When Ti4IrZn3 in Pmmm is calculated with PBEsol, the formation energy is -0.39 eV per atom.

When PtPdNi2SiGe3 in #6 (-1.6% uniaxial strain along [001]) is calculated with PBEsol, the theoretical band gap is 0.00 eV.

When Ag2Mo2O7 in P-1 (+2% biaxial strain in the (100) plane, other dimensions held) is calculated with r²SCANh, the theoretical band gap is 3.29 eV. In the lab, unstrained Ag2Mo2O7 (P-1) shows a band gap of 2.63 eV (diffuse reflectance).

We ran PBEsol+SOC on Ti2FeF9 in #164 and found that its magnetic moment is 0.25 μB per atom.

When ScAl4N5 in #71 (-3.6% biaxial strain in the (001) plane) is calculated with M11, the median energy of the optical transitions is 17.00 eV.

When Ni2CuAl3 in #156 is calculated with r²SCAN+rVV10, the volume is 12.7 Å³ per atom.

When Ga3AlAsBi3 in Pmm2 (on the lattice of Ga3AlPBi3) is calculated with PBEsol, the shear modulus (Hill average) is 23.75 GPa, the Young's modulus (Hill average) is 62.13 GPa, the Poisson's ratio (Hill average) is 0.308, the longitudinal speed of sound in a polycrystal is 3.537 km/s, the transverse speed of sound in a polycrystal is 1.863 km/s and the elastic Debye temperature is 203.2 K.

We ran r²SCAN+SOC on Mo2As2P in #8 (remark: doubtful: it includes the strain energy of another functional's geometry) and found that its formation energy is -0.36 eV per atom.